Simulation summary

Within PET-OMat-S (machine-learned potential), ZrVSe₄ (space group P4/mmm) is found to have a bulk modulus B of 82 GPa.
Within PBE+D3(BJ), ordered In₀.₅Al₀.₅P₀.₅Sb₀.₅ (space group P3m1) is found to have a bulk modulus B of 58 GPa.
Sc₂CdSnO₆ (space group P6̄m2) was studied in MACE-MPA-0+D3(BJ) (machine-learned potential), where its bulk modulus B equals 138 GPa.
Within MACE-MPA-0 (machine-learned potential), cubic perovskite barium zirconium oxide (initial space group R3m) is found to have a bulk modulus B of 150 GPa.
Within DFT-PBE, Al3Ni (space group Pm-3m) is found to have a bulk modulus B of 112 GPa.
In the lab, InAs (F-43m) shows a bulk modulus of 61 GPa. indium monoarsenide (space group Pa3̄) was studied in PBEsol+D3(BJ), where its bulk modulus B equals 61 GPa.
As measured, Sc (hexagonal, P63/mmc) has a bulk modulus of 56.6 GPa. Within DFT (r2SCAN), face-centered cubic scandium is found to have a bulk modulus B of 51 GPa.
Within SevenNet-l3i5 (machine-learned potential), ordered Sn₀.₅Ge₀.₅ (space group P6₃mc) is found to have a bulk modulus B of 56 GPa.
Within PET-OMat-S (machine-learned potential), CaTi2S4 (space group Imma) is found to have a bulk modulus B of 72 GPa.
Within PET-OMAD-S (machine-learned potential), Pb₃As₂O₈ (space group C2) is found to have a bulk modulus B of 35 GPa.
GaBP₂ (space group R3m) was studied in MACE-MPA-0 (machine-learned potential), where its bulk modulus B equals 95 GPa.
Within DFT-PBEsol, TiNbMo₂ (space group Fm3̄m) is found to have a bulk modulus B of 207 GPa.
Within Stillinger-Weber (force field), Cd₆S₃SeTe₂ (space group P3m1) is found to have a bulk modulus B of 51 GPa.
Within PET-OMat-S (machine-learned potential), LiRhIn₂ (space group Fm3̄m) is found to have a bulk modulus B of 86 GPa.
Zr2V3W4Mo (space group Cmm2) was studied in MACE-MPA-0 (machine-learned potential), where its bulk modulus B equals 246 GPa.
Within PET-OMat-S (machine-learned potential), Pd₂Au₃Cu₂Si₃ (space group P2/m) is found to have a bulk modulus B of 128 GPa.
Pt2LiIn (space group P4/mmm) was studied in MACE-MPA-0 (machine-learned potential), where its bulk modulus B equals 125 GPa.
Measurements on ZrN (Fm-3m) find a bulk modulus of 216 GPa (single crystal, from measured single-crystal elastic constants). Within DFT (LDA), B1 zirconium(III) nitride is found to have a bulk modulus B of 284 GPa.
SnGe2O6 (space group C2) was studied in TPSS, where its bulk modulus B equals 25 GPa.
Within PBE+D3(BJ), ordered AlP₀.₂₅As₀.₇₅ (space group P4̄m2) is found to have a bulk modulus B of 76 GPa.
RbLiH2 (space group P4/mmm) was studied in PET-OMAD-S (machine-learned potential), where its bulk modulus B equals 17 GPa.
ordered W₀.₅Mo₀.₅O₂ (space group P2₁/c) was studied in PET-MAD-S 1.6 (machine-learned potential), where its bulk modulus B equals 273 GPa.
Within PET-OMat-S (machine-learned potential), Nb3VC2N2 (space group Cm) is found to have a bulk modulus B of 295 GPa.
VTaNbC₃ (space group P3m1) was studied in MACE-MPA-0 (machine-learned potential), where its bulk modulus B equals 317 GPa.